orthorhombic Al3AsP2 (Imm2)
functional: r2SCAN+rVV10
calculated VBM–CBM gap: 1.75 eV

hexagonal SmPd2Al3 (P6/mmm)
functional: DFT-r2SCAN
atomic volume: 17.8 Å^3/atom
measured: volume = 17.76 Å³/atom (diffraction)

orthorhombic InBr (Cmcm), (1 5 0)-oriented surface
functional: r2SCAN+rVV10
surface energy per unit area: 0.27 J/m²

2H-AlN
functional: r2SCAN+rVV10
formation energy: -1.68 eV atom⁻¹
measured: formation enthalpy = -76.47 kcal/mol (single crystal, 298.15 K, direct nitridation calorimetry)

rhombohedral K3Zr(SO4)3F (R3)
functional: DFT-HSE06
formation energy: -1.99 eV atom⁻¹

trigonal GdW3(N3)24 (P3), (10-12)-oriented surface
functional: r2SCAN+rVV10
remark: perhaps lowered by a distortion
surface energy per unit area: 0.13 J/m²

rhombohedral Rb3SrIO6 (R-3c)
functional: DFT-HSE06
calculated VBM–CBM gap: 3.71 eV

monoclinic TlHo2(AsO4)3 (C2/c)
functional: r2SCAN+rVV10
atomic volume: 11.4 Å^3/atom

GdSi23O47F (P1)
functional: DFT-r2SCAN
remark: the magnetic order is undecided
magnetization M: 0.10 Bohr magnetons per atom

KNaLa14Ge7Te8 (R3m)
functional: DFT-r2SCAN
atomic volume: 33.4 Å^3/atom

tetragonal CsZr6Te2 (I4/mmm)
functional: r2SCAN+rVV10
magnetization M: 0.00 Bohr magnetons per atom

CsHf8Nb8Si16Sb9Te7 (P4mm)
functional: r2SCAN+rVV10
formation energy: -0.62 eV atom⁻¹

Ba3Cu2ScInO5Te2 (Cmmm), (061) surface
functional: DFT-r2SCAN
surface energy per unit area: 0.76 J/m²

monoclinic LaCuSe2 (P2_1/c)
functional: DFT-r2SCAN
formation energy: -1.54 eV atom⁻¹

trigonal AlSi2S (P-3m1), (0001)-oriented surface
functional: DFT-r2SCAN
valence band maximum below the vacuum level: 4.69 eV

monoclinic K2Hf4Ta2N9 (C2/m)
functional: r2SCAN+rVV10
atomic volume: 14.2 Å^3/atom

tetragonal Hf2VCrSi2 (P-4m2)
functional: DFT-r2SCAN
modulus of rigidity (G): 81 GPa
Young's modulus: 204 GPa

γ-Ca3(PO4)2, (0001)-oriented surface
functional: DFT-r2SCAN
surface energy per unit area: 0.75 J/m²

monoclinic BiFeO2(O2) (P2/c)
functional: r2SCAN+U
site magnetic moment (max.): 3.75 μ_B
magnetic polarization J: 0.00 T
magnetic energy difference ΔE = E_other − EFM (lowest-energy other order): -62.2 meV per magnetic atom

orthorhombic LaMoB4 (Pbam)
functional: DFT-r2SCAN
calculated VBM–CBM gap: 0.29 eV

tetragonal LiAg2VS4 (I-4), (0 0 1)-oriented surface
functional: r2SCAN+rVV10
remark: may be polar
surface energy per unit area: 0.90 J/m²

orthorhombic PrOs2 (Ama2)
functional: DFT-HSE06
remark: 4f levels left out
calculated VBM–CBM gap: 0.00 eV

monoclinic Ca3Mg5F16 (P2/c)
functional: r2SCAN+rVV10
volumetric mass density: 3.24 g/cm³
formation energy ΔEcp relative to the most competing phases: 18 meV/atom
cohesive energy: 5.26 eV atom⁻¹

Ti4Nb2InB10S2 (P-6m2)
functional: DFT-r2SCAN
modulus of rigidity (G): 81 GPa
Young's modulus: 206 GPa

rhombohedral Li2Mg2Hf3N6 (R-3m)
functional: DFT-r2SCAN
atomic volume: 10.7 Å^3/atom

monoclinic GdY2Sc3O6(O2)3 (Cm)
functional: DFT-r2SCAN
atomic volume: 11.8 Å^3/atom

cubic Ac2Sn2O7 (Fd-3m)
functional: DFT-HSE06
formation energy: -2.57 eV atom⁻¹

triclinic CsAlAs2Se4S (P1)
functional: DFT-r2SCAN
formation energy: -0.70 eV atom⁻¹

CaPdO2 (P4/mmm)
functional: DFT-r2SCAN
modulus of rigidity (G): 56 GPa
Young's modulus: 148 GPa

La2Y (I4/mmm), no spin
functional: r2SCAN+rVV10
volumetric mass density: 5.77 g/cm³
cohesive energy: 4.22 eV atom⁻¹
total density of states (TDOS) at EF: 1.961 per eV per atom

tetragonal GaGeAsO6 (P4_2nm)
functional: DFT-r2SCAN
volumetric mass density: 6.15 g/cm³
formation energy ΔEcp relative to the most competing phases: 20 meV/atom
cohesive energy: 4.65 eV atom⁻¹

triclinic B4As4S7 (P-1)
functional: r2SCAN+rVV10
formation energy: -0.30 eV atom⁻¹